Computed values

In4AlP5 [#82] was studied in HSE06, where its calculated band gap equals 1.9 eV. In experiments on Al0.2In0.8P (P63mc), the band gap is 1.8 eV (nanostructure, 300 K, broad cathodoluminescence peak assigned to the shell).
YS2 [#12] was studied in r2SCAN, where its calculated band gap equals 2.2 eV.
Within HSE12s, YRhPt [#74] (on the lattice of LaRhPt) is found to have a calculated band gap of 0.0 eV.
Within revM11, CaMgPO4F [#15] (+2.25% shear strain between [100] and [010]) is found to have a calculated band gap of 13.6 eV.
Within PBEsol, In6As5N [#157] (+1% biaxial strain in the (10-10) plane, other dimensions held) is found to have a calculated band gap of 0.0 eV.
MgHg5Se4Te2 [#156] (+2% biaxial strain in the (0001) plane, other dimensions held) was studied in LC-ωPBE, where its calculated band gap equals 4.1 eV.
MoTaAlC [#187] was studied in PBEsol, where its calculated band gap equals 0.0 eV.
CsNaPdH2 [I4mm] (-0.75% biaxial strain in the (001) plane) was studied in HSE12s, where its calculated band gap equals 0.8 eV.
Within SCAN, Mg2CdZnO4 [#115] (+2% biaxial strain in the (001) plane) is found to have a calculated band gap of 1.8 eV.
Li5Cd4 [#164] was studied in AM05, where its calculated band gap equals 0.0 eV.
PtS [#84] (+0.75% biaxial strain in the (001) plane) was studied in HSE06, where its calculated band gap equals 1.3 eV. As measured, unstrained PtS (P42/mmc) has a band gap of 0.64 eV (thermal gap).
Within LDA, InAlPAs [#26] is found to have a calculated band gap of 0.9 eV.
SrSc2HfO6 [P-3m1] was studied in TASK, where its calculated band gap equals 4.6 eV.
Within HSE06, HgSiF6 [#148] is found to have a calculated band gap of 5.2 eV.
As4Se3O4 [#38] was studied in HSE03, where its calculated band gap equals 0.0 eV.
Within WC, Al5NP4 [#82] is found to have a calculated band gap of 1.4 eV.